Simulation summary

With DFT-PBEsol, we obtain for Sc3AgZn3Si2 [P-62m] a mean atomic volume of 16.5 Å³/atom.

With GFN1-xTB (tight binding), we obtain for C<sub>2</sub>GeSi [P3m1] a mean atomic volume of 12.6 Å³/atom.

With r2SCAN+rVV10, we obtain for Mn<sub>4</sub>InAl [Cmmm] a mean atomic volume of 12.5 Å³/atom.

With AM05, we obtain for Au<sub>2</sub>HgSnSeTe<sub>3</sub> [Cm] a mean atomic volume of 31.4 Å³/atom.

Calculations on alpha-cristobalite SiO2 [P41212] (-0.5% biaxial strain in the (001) plane) with Tersoff (force field) yield a mean atomic volume of 15.2 Å³/atom. In the lab, unstrained SiO2 (P41212) shows a volume of 14.11 Å³/atom (10 K, diffraction).

With MACE-MPA-0 (machine-learned potential), we obtain for CuAuSn [I4/mmm] (+1.5% [110] uniaxial strain) a mean atomic volume of 19.0 Å³/atom.

With PET-OMat-S (machine-learned potential), we obtain for HfZr2Zn3 [P4/mmm] a mean atomic volume of 18.4 Å³/atom.

With hybrid DFT (HSE06), we obtain for magnetite (Fe3O4) [Fd-3m] (at 20 GPa) a mean atomic volume of 9.9 Å³/atom. Measurements on Fe3O4 (Fd-3m) at ambient pressure find a volume of 10.51 Å³/atom (14 K, diffraction).

Calculations on NbRuGe [P-6m2] with PET-OMAD-S (machine-learned potential) yield a mean atomic volume of 15.1 Å³/atom.

With DFT-PBEsol, we obtain for FePtNi<sub>10</sub> [C2/m] a mean atomic volume of 10.9 Å³/atom.

With r2SCAN+D3(BJ), we obtain for CuSeO<sub>3</sub> [P-1] (under 8 GPa) (remark: not the ground state) a mean atomic volume of 11.0 Å³/atom. Experimentally, CuSeO3 (P21/c) at ambient pressure has a volume of 13.36 Å³/atom (diffraction).

With Hartree-Fock, we obtain for Ba2RhVO6 [Fm-3m] a mean atomic volume of 12.6 Å³/atom.